First-principles data

Crystal	Space group	System	Method	Remark	Result	experiment
In2Al3BAs6	Cm	-	r2SCAN	-	calculated maximum gap around the Fermi energy 0.682 eV; calculated HOMO-LUMO gap 0.682 eV	-
(11-20)-oriented KTO surface	#148	d_slab = 5.4 Å	HISS	-	calculated band-gap energy 6.51 eV	bulk KTaO3 (Pm-3m): band gap 3.6 eV (powder, diffuse reflectance absorption spectroscopy)
Al2Cu2Pd2TiZr	#115	-	HSE03	-	mean density of states in a window of roughly ±0.4 eV centred on EF 0.361 states/eV per atom	-
Ti-Pd compound Ti2Pd3	#12	Cd_Ti, 1 in every 12 substituted	SevenNet-l3i5 (machine-learned potential)	-	substitutional energy 0.68 eV	-
Ca2BiAs (calcium bismuth arsenide)	#123	(110) facet, d_slab = 7.5 Å	PET-OMat-S (machine-learned potential)	-	γ_surf 0.39 J/m^2	-
barium ruthenate	#186	F_O, dopant: F, 8.33%	r2SCAN	doubtful: the cells may differ in a second way, such as a distortion that only some of them made, so their differences needn't come from the stated change	lattice constant a 5.753 Å; lattice constant c 5.111 Å; per-atom volume change ΔV/V0 -0.003 %	-
Au-Pd-In-Sn compound AuPd2InSn2	#164	(11-20) facet, d_slab = 9.1 Å	r2SCAN	-	mean nearest-neighbor separation 2.751 Å; separation of the film's two opposite outermost atomic planes 7.418 Å; shortest interatomic distance 2.652 Å	-
TiCo5	Cmmm	(100) surface, 3.5 Å film	optB88-vdW	doubtful: it includes the strain energy of another functional's geometry	γ_surf 2.90 J/m^2	-
Y2PtGa2	C2/m	(010) surface, 6.4 Å film	r2SCAN+D3(BJ)	-	WF 3.84 eV	-
Ta-Nb-Mo-Mn compound TaNbMoMn	#216	-	WC	-	mean density of states in a window of roughly ±0.4 eV centred on EF 0.692 states/eV per atom	-
lithium peroxide	#187	-	r2SCAN	-	average volume per atom 8.1 Å^3/atom	LiO (P63/mmc): volume 8.47 Å³/atom (diffraction)
scheelite-type scandium vanadate	-	neutral Vac_O, relative to the pure elements, supercell of 24 atoms	r2SCAN+D3(BJ)	-	E_form 4.52 eV	-
Mg-Zn-Ga compound MgZn6Ga2	#71	(010) facet, d_slab = 11.1 Å	r2SCAN	-	γ_surf 0.96 J/m^2	-
Mn21Au2C6 (manganese gold carbide)	#160	large pair separation	PBEsol+DMFT	-	largest long-lived d-shell local moment in the paramagnetic state 0.947 μ_B; largest equal-time local magnetic moment of any d shell 2.343 μ_B	-
SrPdSi3	I4mm	-	optB88-vdW	-	mean density of states in a window of roughly ±0.4 eV centred on EF 0.325 states/eV per atom	-
Pt-Pd-Ni compound Pt2PdNi6	#136	(100) facet, d_slab = 11.5 Å	r2SCAN	-	WF 4.61 eV	-
Zn3Mg3S4Se2	#8	-	MACE-MPA-0 (machine-learned potential)	-	ΔHf -1.06 eV atom⁻¹	-
silver tetrathiophosphate	#31	Co_Ag (site 2 of 2), 1 in every 12 substituted	HSE06	-	calculated maximum gap around the Fermi energy 1.676 eV; calculated HOMO-LUMO gap 1.676 eV; net magnetic moment of the simulation cell (spin only) 2 μ_B; maximum local spin moment 1.907 μ_B	undoped Ag3PS4 (Pmn21): band gap 2.43 eV (powder, diffuse reflectance)
Ba3Fe2SnO9 (barium iron tin oxide)	#123	neutral V_Ba (site 2 of 2), 30 atoms per supercell	PBEsol+DMFT	-	largest long-lived d-shell local moment in the paramagnetic state 3.502 μ_B; largest equal-time local magnetic moment of any d shell 3.701 μ_B	-
Ta2NbMoB4 (tantalum niobium molybdenum boride)	#38	neutral He_i, 24 atoms per supercell	MN15-L	-	mean density of states in a window of roughly ±0.4 eV centred on EF 0.334 states/eV per atom	-
SnSi7C2Ge6	#8	N_C (4-fold site), 1 in every 6 substituted	r2SCAN	doubtful	substitutional energy -0.38 eV	-
Fe-Ni compound Fe3Ni7	#12	(110) facet, d_slab = 13.4 Å	LDA	-	magnetization M 1.29 Bohr magnetons per atom	-
Zn2Cd3S4Te	#44	neutral V_Cd (site 1 of 3), relative to the pure elements, supercell of 30 atoms	TM	doubtful: it includes the strain energy of another functional's geometry	E_form 1.93 eV	-
Zr-Ir-In compound ZrIrIn5	#123	neutral V_In (11-fold site), relative to the pure elements, supercell of 28 atoms	r2SCAN+SOC	doubtful: it includes the strain energy of another functional's geometry	E_form 0.72 eV	-
Ni-Cu-Al compound NiCu4Al2	#8	(010) facet, d_slab = 8.9 Å	PBEsol	-	WF 4.62 eV	-
BaCu2Si (barium copper silicide)	#194	(10-10) facet, d_slab = 3.6 Å	r2SCAN+SOC	doubtful	mean density of states in a window of roughly ±0.2 eV centred on EF 0.365 states/eV per atom	-
Sc-Zr-Zn compound ScZrZn2	#225	(110) facet, d_slab = 11.6 Å	r2SCAN+SOC	-	WF 3.99 eV	-
tetragonal PbTiO3	P4mm	H substituting for O (1-fold site), 1 in 18	PBEsol	-	substitutional energy 4.25 eV	-
Pd9Ni2Te (palladium nickel telluride)	#123	Pt_Pd (site 2 of 4), 1 in every 18 substituted	r2SCAN+rVV10	doubtful: it includes the strain energy of another functional's geometry	substitutional energy -0.42 eV	-
Ca-Pd-Sn compound Ca2Pd3Sn2	#160	neutral V_Ca (13-fold site), relative to the pure elements, supercell of 28 atoms	r2SCAN	doubtful: it includes the strain energy of another functional's geometry	E_form 1.37 eV	-
Ta-Mn-Ru compound Ta2MnRu	#123	(110) facet, d_slab = 4.3 Å	PBEsol	-	magnetization M 0.00 Bohr magnetons per atom	-
Sc2SnN (scandium tin nitride)	#194	(11-20) facet, d_slab = 8.2 Å	MS0	-	mean density of states in a window of roughly ±0.2 eV centred on EF 0.586 states/eV per atom	-